Computed values

Formula & Symmetry & Case & Functional & Remark & Result & experimental value \\
\hline
InPtNa$_2$ & F$\bar{4}$3m, No. 216 & - & DFT-r2SCAN & - & formation energy -0.3 eV/atom & - \\
TaV2C3 & P-3m1 & - & DFT-r2SCAN & - & formation energy -0.5 eV/atom & - \\
Sn$_2$ZrO$_6$ & Cmmm, No. 65 & - & r2SCAN, quasi-harmonic to first order & - & mean linear thermal expansion at 300 K by r2SCAN 3.1 10⁻⁶/K; mean linear thermal expansion from 300 to 1000 K by r2SCAN 4.4 10⁻⁶/K; mean Grüneisen parameter at 300 K by r2SCAN 0.74; thermal pressure coefficient at 300 K by r2SCAN 1.87 MPa/K & - \\
monoclinic scandium oxide fluoride & P2$_1$/c, No. 14 & - & DFT-HSE06 & - & computed band gap 6.4 eV & - \\
double perovskite bismuth nickel manganese oxide & P2$_1$/c, No. 14 & double counting: following, bands: pbesol, kelvin: 600, wavelength: 633 & PBEsol+DMFT at 600 K with no U on the anions, paramagnetic, at long wavelengths & - & long-wave refractive index by DMFT 2.88 & - \\
Cu15Zn20FeS36 & P3m1 & - & DFT-r2SCAN & - & magnetic moment 0.0 μB/atom & - \\
NbTi$_3$C$_3$N & Pm$\bar{3}$m, No. 221 & - & DFT-r2SCAN & - & volume 10 Å³/atom & - \\
TaGeAs & P4/nmm, No. 129 & - & Meep, on r2SCAN & - & wire-grid extinction ratio at 365 nm 55.5 dB; wire-grid transmittance at 365 nm 58 % & - \\
CClF$_3$ (Freon 13) & R3m, No. 160 & (10$\bar{1}$0) slab & r2SCAN+rVV10 & - & surface energy 0.1 J/m2 & - \\
CdAgSc & I4mm, No. 107 & - & r2SCAN+rVV10 & the magnetic order is undecided & magnetic moment 0.0 μB/atom & - \\
AgBr$_2$ & P4/nmm, No. 129 & - & rev-vdW-DF2 & - & volume 26 Å³/atom & - \\
ScZr2N3 & Pnnm & - & DFT-r2SCAN & - & plasma energy in r2SCAN 2.55 eV; resistivity at 300 K of a square wire 8 nm wide in r2SCAN 54.4 μΩ cm; phonon-limited resistivity at 77 K by Ziman's formula in r2SCAN 1.91 μΩ cm; Drude lifetime of the electrons at 300 K in r2SCAN 21.2 fs; rise of the phonon-limited resistivity with temperature at 300 K 0.487 % per K; ratio of the highest to the lowest resistivity by direction in r2SCAN 1.61 & - \\
ordered Mg$_{0.5}$Zn$_{0.5}$O & Pmc2$_1$, No. 26 & temperature: 300 & DFT-r2SCAN & - & lattice thermal conductivity in its best direction at 300 K by the Boltzmann equation in r2SCAN 38.87 W/(m K); mean lattice thermal conductivity with one isotope of each element at 300 K by the Boltzmann equation in r2SCAN 35.64 W/(m K); share of the heat-carrying phonons' scattering that is by four-phonon collisions at 300 K by the Boltzmann equation in r2SCAN 5.9 %; free path beyond which half of the heat is carried at 300 K by the Boltzmann equation in r2SCAN 113.6 nm; lattice thermal conductivity along a at 300 K by the Boltzmann equation in r2SCAN 38.87 W/(m K); lattice thermal conductivity along b at 300 K by the Boltzmann equation in r2SCAN 28.21 W/(m K) & - \\
hexagonal vanadium disilicide & - & - & DFT-r2SCAN & - & shear modulus 163 GPa; Young's modulus 379 GPa & shear modulus 147.9 GPa (single crystal, Hill average of measured single-crystal elastic constants), Young's modulus 342.6 GPa (single crystal, Hill average of measured single-crystal elastic constants) \\
Ti3Ru2Ir3CuGe & R3m & element: Ge & a learned potential, harmonic, on a structure that the potential relaxed and DFT didn't & - & lowest optical phonon at Γ (negative if imaginary) by a learned potential 93 cm⁻¹; highest phonon at Γ without the LO shift by a learned potential 315 cm⁻¹; lowest phonon among the waves that double the cell (negative if imaginary) by a learned potential 50 cm⁻¹; most imaginary phonon (negative, or 0 if there is none) by a learned potential 0 cm⁻¹; top of the phonon spectrum by a learned potential 356 cm⁻¹; mean phonon frequency by a learned potential 197 cm⁻¹ & - \\
GaSr$_2$BaO$_4$F & I4/mcm, No. 140 & - & DFT-r2SCAN & - & formation energy -3.0 eV/atom & - \\
Ga$_4$RuCo$_3$ & Im$\bar{3}$m, No. 229 & - & DFT-PBEsol & - & bulk modulus 209 GPa & - \\
Al$_2$Ba$_4$NaB$_8$O$_{18}$Cl$_3$ & P4$_2$nm, No. 102 & - & DFT-r2SCAN & without LO-TO splitting & highest zone-center phonon 1455 cm-1 & - \\
WScC$_2$ & R$\bar{3}$m, No. 166 & - & DFT-r2SCAN & - & logarithmic mean energy of the phonons that couple in r2SCAN 13.1 meV; London penetration depth without defects in r2SCAN 60 nm; coherence length without defects in r2SCAN 14 nm; spread of the superconducting gap over the Fermi surface in r2SCAN 40 %; product of λ and the phonons' mean square energy in r2SCAN 1680 meV²; depairing current density without defects 199 MA/cm² & - \\
VO2Cl & Pnma & - & DFT-HSE06 & - & computed band gap 3.4 eV & - \\
Zn$_2$P$_2$O$_7$ (dizinc pyrophosphate) & P1, No. 1 & - & DFT-HSE06 & - & formation energy -2.1 eV/atom & Zn2P2O7 (C2/c): formation enthalpy -600 kcal/mol (single crystal, 298.15 K) \\
Nb$_2$Ti & P$\bar{3}$m1, No. 164 & spin-restricted & r2SCAN+rVV10 & - & formation energy 0.0 eV/atom & - \\
BiLi$_2$SbSe$_4$ & P2/m, No. 10 & - & DFT-HSE06 & - & computed band gap 1.2 eV & - \\
InCuTeS & I2$_1$2$_1$2$_1$, No. 24 & - & r2SCAN+rVV10 & - & shear modulus 23 GPa; Young's modulus 61 GPa & - \\